DFT results

Compound	Symmetry	observed	Theory	Remark	Volume [Å³/atom]
monoclinic Li₅SbO₅	C2/m	volume 9.64 Å³/atom (diffraction)	DFT-r2SCAN	-	10
monoclinic Sn₄Ge₄TeSSe₆	Pm	-	DFT-PBEsol	-	24
orthorhombic LuBiO₃	Pnma	-	DFT-HSE06	-	14
orthorhombic YGa₂AlN₄	Pmm2	-	DFT-HSE06	-	12
triclinic K₂In₂AsP	P1̄	-	DFT-PBEsol	doubtful: it relaxed to a cell whose proportions differ from the given one's by over 8%	29
triclinic InGa₂Al₃Sb₂P₄	P1	-	DFT-PBEsol	-	24
Sr2AgGe2	C2/m	-	DFT-PBEsol	-	25
monoclinic Li₅CuO₄	C2/m	-	SevenNet-0 (machine-learned potential)	-	10